{"formula": "Cd8Ge", "sg": "I4/mmm", "xc": "PET-MAD-S 1.6 (machine-learned potential)", "remark": "without LO-TO splitting", "highest optical phonon frequency at Γ [1/cm]": 114}
{"formula": "Ti5Fe4Ir", "sg": "P4/mmm", "xc": "r2SCAN+rVV10", "remark": "doubtful", "volume [Å³/atom]": 13}
{"formula": "Hf2ZrSe4Te2", "sg": "Cm", "xc": "r2SCAN+D3(BJ)", "cell parameter a [Å]": 19.90, "unit-cell parameter b [Å]": 3.831, "unit-cell parameter c [Å]": 6.439, "ρ [g/cm^3]": 6.897, "mean nearest-neighbour distance [Å]": 2.707, "∠(a, c) of the conventional cell [deg]": 90.24}
{"formula": "LuGaB2O6", "sg": "R-3", "case": "(0001) biaxial strain, ε = +3%", "xc": "r2SCAN", "cell parameter a [Å]": 4.881, "unit-cell parameter c [Å]": 14.85, "ρ [g/cm^3]": 5.890, "mean nearest-neighbour distance [Å]": 1.543, "shortest bond length from O to its first coordination sphere [Å]": 1.391, "first-shell O bond distance (max.) [Å]": 1.391}
{"formula": "Al7NAs6", "sg": "R3m", "xc": "PBEsol", "heat of formation [eV/atom]": -0.4}
{"formula": "SiSe2", "sg": "P-3m1", "xc": "r2SCAN+D3(BJ)", "harmonic mean of the directional hole effective masses [mₑ]": 0.369}
{"formula": "LiHg2GaTe4", "sg": "I-4", "xc": "HSE06", "theoretical minimum direct energy gap [eV]": 1.212}
{"formula": "Zr6FeSb2", "sg": "P-62m", "xc": "MACE-MPA-0 (machine-learned potential)", "G_VRH [GPa]": 56.43, "Young's modulus (Voigt–Reuss–Hill average) [GPa]": 145.2, "stiffness matrix element C11 [GPa]": 183.7, "stiffness matrix element C12 [GPa]": 84.96, "stiffness matrix element C13 [GPa]": 79.50, "stiffness matrix element C33 [GPa]": 164.7}
{"formula": "HAlTeO5", "sg": "C2/c", "xc": "r2SCAN", "volume [Å³/atom]": 12}
{"formula": "rock-salt YSe", "case": "ε_[001] = -1.6%, uniaxial", "xc": "LDA", "density of states within about 0.2 eV of the Fermi energy [states/eV per atom]": 0.466, "mean carrier speed at the Fermi energy [10⁵ m/s]": 8.788, "strain energy per atom [meV per atom]": 4.134, "uniaxial tensile stress (negative in compression) [GPa]": -3.911}
{"formula": "CO2", "sg": "P42/mnm", "case": "P = 4 GPa", "measured": "CO2 (dry ice, Pa-3) at ambient pressure: density = 1560 kg/m³", "xc": "HSE06+D3", "cell parameter a [Å]": 3.975, "unit-cell parameter c [Å]": 4.488, "ρ [g/cm^3]": 2.062, "mean nearest-neighbour distance [Å]": 1.160, "shortest bond length from C to its first coordination sphere [Å]": 1.160, "first-shell C bond distance (max.) [Å]": 1.160}
{"formula": "C22H18O2", "sg": "P-1", "case": "at 4 GPa", "xc": "r2SCAN+D3(BJ)", "remark": "doubtful: the cell isn't fully relaxed", "conduction-band effective mass [mₑ]": 4.02}
{"formula": "LaTaN2O", "sg": "P4mm", "measured": "LaTaN2O (alloy, Imma): band gap = 2.0 eV (optical measurement)", "xc": "HSE06", "theoretical minimum direct energy gap [eV]": 1.902}
{"formula": "PbSn2CdTe4", "sg": "Pmm2", "xc": "PET-OMAD-S (machine-learned potential)", "G_VRH [GPa]": 20.23, "Young's modulus (Voigt–Reuss–Hill average) [GPa]": 52.59, "Poisson's ratio νH in the Hill approximation": 0.300, "aggregate compressional wave velocity VP [km s⁻¹]": 3.126, "aggregate shear-wave velocity VS [km s⁻¹]": 1.671, "Debye temperature derived from elastic moduli [K]": 177.7}
{"formula": "Nb4GaS8", "sg": "F-43m", "case": "P = 2 GPa", "xc": "r2SCAN", "density of states within about 0.4 eV of the Fermi energy [states/eV per atom]": 0.486}
{"formula": "CoNi3SiGe", "sg": "P3m1", "xc": "MACE-MPA-0 (machine-learned potential)", "lowest zone-center optical phonon frequency (negative if imaginary) [1/cm]": 92.11}
{"formula": "C4H5BrN2O", "sg": "P-1", "case": "(001) biaxial strain, ε = -1%", "measured": "unstrained C4H5BrN2O (P-1): volume = 11.53 Å³/atom (293 K, diffraction)", "xc": "HSE06+D3", "volume [Å³/atom]": 11}
{"formula": "Mo5Ni4", "sg": "I4/mmm", "xc": "vdW-DF3-opt1", "density of states within about 0.2 eV of the Fermi energy [states/eV per atom]": 0.891}
{"formula": "CaGe4O9", "sg": "C2", "case": "(010) biaxial strain, ε = +0.5%", "xc": "rigid-ion Morse (force field)", "volume [Å³/atom]": 13}
{"formula": "Mn8Co10NiPd", "sg": "I4/mmm", "case": "(001) biaxial strain, ε = -2.4%", "xc": "PBEsol", "theoretical E_gap [eV]": 0.0}
{"formula": "TaSi5C6", "sg": "P-4m2", "xc": "GFN1-xTB (tight binding)", "density of states within about 0.4 eV of the Fermi energy [states/eV per atom]": 0.208, "G_VRH [GPa]": 101.9, "Young's modulus (Voigt–Reuss–Hill average) [GPa]": 258.7, "stiffness matrix element C11 [GPa]": 346.7, "stiffness matrix element C12 [GPa]": 71.99, "stiffness matrix element C13 [GPa]": 133.6}
{"formula": "LaAu2CdGa2", "sg": "P-3m1", "case": "ε_[0001] = +3%, uniaxial", "xc": "PBEsol", "density of states within about 0.2 eV of the Fermi energy [states/eV per atom]": 0.495, "uniaxial tensile stress (negative in compression) [GPa]": 1.854}
{"formula": "Fe6Mg2SnPb3", "sg": "Imm2", "case": "P = 9 GPa", "xc": "PBEsol+DMFT", "max. long-lived d moment (PM state) [μB]": 1.728, "largest instantaneous d-shell magnetic moment [μB]": 2.246, "quasiparticle mass renormalisation": 4.606}
{"formula": "Ru2FeAl", "sg": "Fm-3m", "case": "spins parallel", "xc": "HSE06", "maximum spin magnetic moment on a single atom [μB]": 3.389}